First-principles data

Crystal; Symmetry; Case; experiment; Functional; Remark; Result
LaBaO(103) surface; P4/nmm; -; -; r2SCAN+rVV10; -; surface energy per unit area 0.55 J m-2
ScGa17O18(AsO4)6; P1; -; -; r2SCANh; -; enthalpy of formation -1.92 eV atom⁻¹
MoSrN2; P63/mmc; -; -; r²SCAN; -; "calculated density 7.13 g/cc; atomization energy per atom 5.03 eV atom⁻¹; DOS at EF 0.024 per eV per atom"
Y5Sb3; P63/mcm; -; formation enthalpy -888.4 kJ/mol (powder, high-temperature direct synthesis calorimetry); r2SCAN+rVV10; -; enthalpy of formation -1.12 eV atom⁻¹
Ni5B2; C2/c; (42-1) surface, no spin; -; GGA-PBEsol; -; work function 4.96 eV
Zn3MgO4; Cm; -; Zn3MgO4 (alloy, P63mc): band gap 3.83 eV (film, optical absorption); an optimally tuned hybrid with spin-orbit coupling; -; calculated electronic band gap 4.19 eV
Pt7TiSr2P3; I-4m2; -; -; r²SCAN; -; "shear elastic modulus 55 GPa; modulus of elasticity in tension 148 GPa"
Sm3ErO6; R-3; -; -; HSE; 4f levels left out; calculated electronic band gap 5.57 eV
GaCaN(110) surface; P4/nmm; -; -; GGA-PBEsol; -; work function 3.40 eV
Cu2HgGeTeSe3; Cm; -; -; HSE; -; calculated electronic band gap 0.46 eV
ThBiTe; P4/nmm; -; -; r2SCAN+rVV10; -; "shear elastic modulus 32 GPa; modulus of elasticity in tension 83 GPa"
Zr2CuGe2; C2/m; -; -; RPBE; -; ΔE_ads(CO) at the RPBE level -0.916 eV
AlZr3N2; P63/mmc; neutral Al vacancy; -; r²SCAN; -; vacancy-induced Δμ_tot 0.00 μ_B
Fe3Pt2; I4/mmm; (101) surface; -; r²SCAN; -; surface energy per unit area 2.30 J m-2
Ni12Ca2P7(10-10) surface; P-6; -; -; r²SCAN; -; meta-GGA (r2SCAN) adsorption energy for *F -2.203 eV
LiZr63; Im-3m; -; -; r²SCAN; -; cell volume per atom 23.0 Å3/atom